When Hf₂IrSi₂ (Immm) is calculated with PET-MAD-S 1.6 (machine-learned potential), the arithmetic mean of the Voigt and Reuss shear moduli is 84.22 GPa, the E_VRH is 214.4 GPa, the ν (Hill average) is 0.273, the polycrystalline longitudinal sound velocity is 4.658 km s⁻¹, the polycrystalline transverse sound velocity is 2.603 km s⁻¹ and the Debye temperature from elastic constants is 341.1 K. When the BeZn₂Te₃ (112̄0) surface (P3m1) (4.2 Å film) is calculated with DFT (PBEsol), the surface energy σ is 0.29 J/m2. When the (100) surface of Pt5Cu4 (I4/mmm) (8.1 Å film) is calculated with HSE06 hybrid DFT, the theoretical electronic band gap is 0.00 eV. When Nb₂IrCo₃ (P6₃/mmc) is calculated with MACE-MPA-0 (machine-learned potential), the formation energy from the elements is -0.27 eV/atom. When LiFeO₃ (R3̄) is calculated with mBEEF, the maximum site-projected spin moment is 2.362 Bohr magnetons. We ran r2SCAN+rVV10 on NbW₃Se₄Te₄ (P3m1) (remark: doubtful) and found that its DOS near E_F (about ±0.4 eV) is 0.244 states/eV per atom. When a neutral Ar interstitial in ZrVO4 (C2/m) (36-atom cell) is calculated with DFT (PBEsol) (remark: doubtful), the theoretical largest energy gap near the Fermi level is 2.233 eV. We ran DFT (PBEsol) on CaPt₂AlSi (P4/nmm) and found that its bulk modulus is 125 GPa. We ran DFT (PBEsol) on As on the Al site in delafossite copper aluminum dioxide (R3̄m) (1 in 7) and found that its substitutional energy is 6.52 eV. When Pb on the In site in Y₄InSnC₂ (P6̄m2) (1 in 4) is calculated with HSE06 hybrid DFT (remark: doubtful), the substitutional energy is -0.67 eV. We ran HISS on the aluminum monophosphide (001) surface (P4₂/mnm) (15.6 Å film) and found that its theoretical direct gap E_g,dir is 2.937 eV. In experiments on bulk AlP (F-43m), the smallest direct gap is 3.62 eV (experimental value from Madelung's handbook). We ran HSE06 hybrid DFT on Hg substituting for Al in Ba2Al (I4/mmm) (1 in 9) and found that its DOS near E_F (about ±0.4 eV) is 0.725 states/eV per atom. We ran DFT-LDA on Al on the Po site in Cs₂PoBr₆ (Fm3̄m) (1 in 4) (remark: doubtful) and found that its net spin magnetization integrated over the cell is 0.000 Bohr magnetons and its maximum site-projected spin moment is 0.000 Bohr magnetons. We ran DFT (PBEsol) on the Ba₂Pb (001) surface (Pnma) (15.9 Å film) and found that its work function φ is 2.81 eV. We ran r2SCAN+rVV10 on the Hf₂Mn₃Fe (101̄0) surface (P6₃/mmc) (12.5 Å film) and found that its DOS near E_F (about ±0.2 eV) is 0.884 states/eV per atom, its near-E_F spin polarization is -31.60 % and its maximum site-projected spin moment is 3.899 Bohr magnetons. When the (110) surface of FeSi (Pm-3m) (9.7 Å film) is calculated with DFT-LDA, the surface energy σ is 2.14 J/m2.